DFT results

Compound  Space group  System  Method  Remark  Result  experimental value
Zn$_{2}$NCl  R3m, rhombohedral  -  r2SCAN+rVV10  -  calculated band gap 0.27 eV  Zn2NCl (Pna21): band gap = 3.21 eV
FeAs2  Pnnm  (010) surface, 17.6 Å film  HSE06  doubtful: the step to a band edge, which was taken from another method's bands, may not hold here  electron affinity 4.72 eV  -
ZrCuSiAs  P4/nmm  (100) surface, 3.6 Å film  r2SCAN  -  surface energy 1.49 J/m²  -
CaF2-type AuIn$_{2}$  -  (111) facet, t$_{film}$ = 15.5 Å  PET-MAD-S 1.6 (machine-learned potential)  -  surface energy 0.62 J/m²  -
AgP$_{2}$  P2$_{1}$/c, monoclinic  (001) facet, t$_{film}$ = 14.2 Å  PBEsol  -  mean distance to the nearest neighbour 2.261 Å; distance between the film's outermost nuclei 13.09 Å; shortest distance between two atoms 2.107 Å  -
L10-ordered MnGa  -  (110) facet, t$_{film}$ = 9.6 Å  AM05  -  magnetic moment 1.43 μB per atom  -
YMgBiSb  P4/nmm, tetragonal  neutral missing Sb atom (v$_{Sb}$), 32-atom supercell, elemental reference states  PBE  -  formation energy 2.16 eV  -
beta-LiPb  Pm$\bar{3}$m, cubic  (110) facet, t$_{film}$ = 7.6 Å  PBE  -  work function 3.91 eV  -